r²SCAN gives BaCoSn3 (I4mm, tetragonal) (under +3.6% shear between [110] and [001]) an average distance from each atom to its closest neighbor of 2.715 Å, a d_min(Ba–first shell) of 3.462 Å and a longest Ba–neighbour distance in the first coordination sphere of 3.922 Å. PBEsol gives Li7NbO6 (R3, rhombohedral) ((11-20)-plane biaxial strain: -1%) a hole effective mass (harmonic mean over directions) of 1.196 m_e, a ΔE vs. the undeformed cell of 1.288 meV/atom and a mean in-plane stress σ∥ (positive = tensile) of -1.847 GPa. HSE06 gives Mn2Ni3Au3 (Pmmm) an electronic DOS in a window of about ±0.2 eV centered on the Fermi energy of 0.243 states/eV per atom and a highest spin moment of any atom of 4.403 μ_B. r²SCAN gives Li14P2N6O3 (P-3, trigonal) ((0001)-plane biaxial strain: -2.4%) a lattice parameter a of 5.490 Å, a length of lattice vector c of 8.063 Å, a mass density of 2.297 g cm⁻³, an average distance from each atom to its closest neighbor of 1.832 Å, a d_min(O–first shell) of 1.753 Å and a longest O–neighbour distance in the first coordination sphere of 2.000 Å. In experiments on unstrained Li14P2N6O3 (P-3), a = 5.688, c = 8.085 Å (powder X-ray diffraction). MACE-MPA-0 (machine-learned potential) gives HfZr2GeS8 (C222, orthorhombic) an atomic volume of 24.4 Å³ per atom. HSE06+D3 predicts that LiAsO2 (lithium metaarsenite) (P21/m, monoclinic) has an atomic volume of 13.1 Å³ per atom. LDA gives orthorhombic germanium selenide (uniaxially strained by -1.5% along [010]) (remark: doubtful) an electron band mass of 0.24 m_e. r²SCAN+D3(BJ) gives Zn3SiS2F6 (P-3m1) an atomic volume of 15.6 Å³ per atom. r²SCAN predicts that KRuO3 (R-3, rhombohedral) (remark: doubtful: the average over energy may be far from the value at the Fermi level itself, and can even change the other way) has an electronic DOS in a window of about ±0.2 eV centered on the Fermi energy of 0.478 states/eV per atom. PET-OMAD-S (machine-learned potential) gives Cu2SiSeS2 (Cc, monoclinic) a bulk modulus B of 84 GPa. PBEsol+DMFT gives Ca2Cu2Cr2TeS5 (Pm) a maximum PM-phase persistent d-shell moment of 3.200 μ_B and a maximum short-time (τ = 0) d-shell moment of 3.397 μ_B. HSE06 gives BaSrScFeO6 (F-43m, cubic) (remark: not the ground state; without LO-TO splitting) a highest phonon wavenumber at q = 0 (without LO–TO splitting) of 746 cm⁻¹. HSE06 predicts that Au3NbS3Se (R3m, rhombohedral) has a theoretical minimum direct band gap of 2.159 eV and a hole effective mass (harmonic mean over directions) of 0.491 m_e. HSE06 predicts that La3TiAl2O9 (P-3m1, trigonal) has a highest spin moment of any atom of 0.818 μ_B. PBEsol predicts that monoclinic yttria (C2/m, monoclinic) has an atomic volume of 13.5 Å³ per atom. In experiments on Y2O3 (Ia-3), the volume is 14.87 Å³/atom (diffraction). PBEsol gives MnFePtNi9 (P4mm) an E_form of -0.07 eV atom⁻¹. HSE06 predicts that CdSnZn2Te4 (I-4, tetragonal) ((001)-plane biaxial strain: +1.5%) has a theoretical minimum direct band gap of 1.936 eV, a ΔE vs. the undeformed cell of 1.566 meV/atom and a mean in-plane stress σ∥ (positive = tensile) of 0.519 GPa. PBEsol gives Hf3Ta3In2 (I4mm, tetragonal) (remark: without LO-TO splitting) a highest phonon wavenumber at q = 0 (without LO–TO splitting) of 175 cm⁻¹. r²SCAN-L gives Ba4NiAgO8 (Cmmm, orthorhombic) (uniaxially strained by +2% along [100]) an electronic DOS in a window of about ±0.4 eV centered on the Fermi energy of 0.777 states/eV per atom, a spin polarization near the Fermi level of -21.07 % and a highest spin moment of any atom of 0.219 μ_B. PET-OMat-S+D3(BJ) (machine-learned potential) gives Mg4Zn2S3Te3 (P3m1, trigonal) a bulk modulus B of 51 GPa. PBEsol predicts that MgZn5S4Se2 (P3m1, trigonal) (P = 3 GPa) has a hole effective mass (harmonic mean over directions) of 0.395 m_e. HSE06+D3(BJ) gives 1T-vanadium ditelluride (P-3m1, trigonal) (opposite spins on successive (0001) layers) a net magnetic moment μ of 0.00 Bohr magnetons per atom. PBEsol+SOC gives Co4PdCu (P-6) (-0.8% uniaxial strain along [11-20]) a net magnetic moment μ of 1.17 Bohr magnetons per atom. HSE06 gives CsRbNiF5 (Imm2, orthorhombic) an E_form of -2.46 eV atom⁻¹. r²SCAN gives Mn6BSi2 (P-62m, hexagonal) (opposite spins on successive (0001) layers) an electronic DOS in a window of about ±0.2 eV centered on the Fermi energy of 0.511 states/eV per atom, a spin polarization near the Fermi level of 88.67 %, a highest spin moment of any atom of 3.262 μ_B and a ΔE vs. FM start of 99.92 meV per Mn atom. r²SCAN predicts that CaO6I2 (C2/c) has an atomic volume of 15.7 Å³ per atom. Measurements on CaO6I2 (P21/c) find a volume of 15.66 Å³/atom (diffraction). PET-OMat-S (machine-learned potential) gives Hf3VO8 (Pm, monoclinic) (remark: doubtful) a bulk modulus B of 120 GPa. r²SCAN gives Ir3AgCu4 (Cm, monoclinic) a lattice parameter a of 18.25 Å, a lattice parameter b of 2.687 Å, a length of lattice vector c of 4.525 Å, a mass density of 14.48 g cm⁻³, an average distance from each atom to its closest neighbor of 2.601 Å and an angle between the a and c axes of the conventional cell of 104.0 deg. PBEsol+SOC predicts that ReFeCoGe (F-43m, cubic) has a net magnetic moment μ of 0.85 Bohr magnetons per atom. MACE-MPA-0 (machine-learned potential) predicts that Sc2FeCo3 (R-3m, rhombohedral) has an atomic volume of 13.9 Å³ per atom. PBEsol gives Eu2Au4GaGe3 (P-4m2, tetragonal) an electronic DOS in a window of about ±0.2 eV centered on the Fermi energy of 1.241 states/eV per atom, a spin polarization near the Fermi level of 67.29 % and a highest spin moment of any atom of 6.498 μ_B. vdW-DF-C09 predicts that FeCoPtNi (P2/m) (+2% biaxial strain in the (100) plane, other dimensions held) has a net magnetic moment μ of 1.37 Bohr magnetons per atom. Experimentally, unstrained Fe0.25Co0.25Ni0.25Pt0.25 (alloy, Fm-3m) has a saturation moment per atom of 1.464 μB (magnetization isotherm at 50 K).